Q: What does r2SCAN meta-GGA give for orthorhombic Sc<sub>2</sub>Ga<sub>3</sub>Al (Fmmm, #69)?
A: The cell volume per atom is 17.6 Å3/atom.

Q: What does r2SCAN+rVV10 give for hexagonal Cs<sub>4</sub>K<sub>2</sub>BiP (P-6m2, #187)?
A: The cell volume per atom is 46.1 Å3/atom.

Task: estimate the r2SCAN meta-GGA result for Hf6ZrNb (Amm2).
Answer: cell volume per atom 21.9 Å3/atom

In experiments on C6H12N2NiO6 (P21), the volume is 8.67 Å³/atom (293 K, diffraction).
Q: What does r2SCAN+U+rVV10 give for monoclinic C<sub>6</sub>H<sub>12</sub>N<sub>2</sub>NiO<sub>6</sub> (P2<sub>1</sub>, #4)?
A: The cell volume per atom is 8.3 Å3/atom.

Task: estimate the r2SCAN meta-GGA result for tetragonal Y<sub>2</sub>Pt<sub>4</sub>Zn<sub>3</sub>Ga (P-4m2, #115).
Answer: cell volume per atom 18.1 Å3/atom

Q: What does r2SCAN meta-GGA give for trigonal MgCu<sub>2</sub>In<sub>2</sub> (P-3m1, #164)?
A: The cell volume per atom is 18.2 Å3/atom.

Task: estimate the r2SCAN+rVV10 result for monoclinic Tl<sub>2</sub>GeSe<sub>2</sub>S (C2/m, #12).
Answer: cell volume per atom 28.2 Å3/atom

Task: estimate the r2SCAN+rVV10 result for orthorhombic Ag<sub>3</sub>VTe<sub>4</sub> (Pmn2<sub>1</sub>, #31).
Answer: cell volume per atom 30.1 Å3/atom

Q: What does r2SCAN meta-GGA give for orthorhombic BaCaSn (Pnma, #62)?
A: The cell volume per atom is 38.1 Å3/atom.

Q: What does r2SCAN+U give for FrZnVF6 (Imma)?
A: The cell volume per atom is 15.9 Å3/atom.

Task: estimate the r2SCAN meta-GGA result for NaAg₂IrCl₆ (R-3, No. 148).
Answer: cell volume per atom 23.0 Å3/atom

Task: estimate the r2SCAN meta-GGA result for Sr2Au9Zn3 (C222).
Answer: cell volume per atom 19.4 Å3/atom

Q: What does r2SCAN meta-GGA give for orthorhombic Ag<sub>2</sub>Au<sub>3</sub>In (Cmmm, #65)?
A: The cell volume per atom is 18.1 Å3/atom.

Q: What does r2SCAN meta-GGA give for La2Mg5Zn12 (R-3m)?
A: The cell volume per atom is 18.1 Å3/atom.

Task: estimate the r2SCAN meta-GGA result for monoclinic NaNO (P2<sub>1</sub>/c, #14).
Answer: cell volume per atom 11.6 Å3/atom

Task: estimate the r2SCAN meta-GGA result for monoclinic Hf<sub>2</sub>Ti<sub>4</sub>N<sub>3</sub>S<sub>3</sub> (C2/c, #15).
Answer: cell volume per atom 13.0 Å3/atom

Q: What does r2SCAN meta-GGA give for Ni6Ga8Si (R-3)?
A: The cell volume per atom is 13.4 Å3/atom.

Task: estimate the r2SCAN meta-GGA result for orthorhombic VW<sub>5</sub>Ir<sub>6</sub> (Immm, #71).
Answer: cell volume per atom 14.7 Å3/atom

Task: estimate the r2SCAN meta-GGA result for orthorhombic TlSrRhF<sub>6</sub> (Imma, #74).
Answer: cell volume per atom 16.8 Å3/atom

Task: estimate the r2SCAN meta-GGA result for Zr2Pt9Ga (P4/mmm).
Answer: cell volume per atom 15.8 Å3/atom

Q: What does r2SCAN meta-GGA give for cubic Sc<sub>6</sub>Ru<sub>7</sub>Ga<sub>16</sub> (Fm-3m, #225)?
A: The cell volume per atom is 16.1 Å3/atom.

Q: What does r2SCAN meta-GGA give for YScNi2 (Amm2)?
A: The cell volume per atom is 18.2 Å3/atom.

Q: What does r2SCAN+rVV10 give for orthorhombic Cs<sub>3</sub>PaTe<sub>4</sub> (Cmmm, #65)?
A: The cell volume per atom is 46.5 Å3/atom.

Task: estimate the r2SCAN+rVV10 result for orthorhombic Ba<sub>2</sub>RhSb (Amm2, #38).
Answer: cell volume per atom 33.5 Å3/atom

Q: What does r2SCAN meta-GGA give for hexagonal ThPdPH (P-6m2, #187)?
A: The cell volume per atom is 15.6 Å3/atom.

Task: estimate the r2SCAN+rVV10 result for monoclinic CsLiCeS<sub>3</sub> (P2<sub>1</sub>/m, #11).
Answer: cell volume per atom 28.5 Å3/atom

Task: estimate the r2SCAN meta-GGA result for monoclinic Y<sub>2</sub>NiPd (P2<sub>1</sub>/m, #11).
Answer: cell volume per atom 21.2 Å3/atom

Q: What does r2SCAN meta-GGA give for Sr2F5 (Ibam)?
A: The cell volume per atom is 14.0 Å3/atom.

Task: estimate the r2SCAN+U+rVV10 result for triclinic KFe<sub>2</sub>Cl<sub>6</sub> (P-1, #2).
Answer: cell volume per atom 26.0 Å3/atom

Task: estimate the r2SCAN meta-GGA result for triclinic Ta<sub>3</sub>Nb<sub>3</sub>Au (P-1, #2).
Answer: cell volume per atom 17.8 Å3/atom

Task: estimate the r2SCAN meta-GGA result for monoclinic PtCu<sub>5</sub>Zn<sub>4</sub> (C2/m, #12).
Answer: cell volume per atom 12.7 Å3/atom

Task: estimate the r2SCAN meta-GGA result for ZrTi2Pd9 (P4/mmm).
Answer: cell volume per atom 15.2 Å3/atom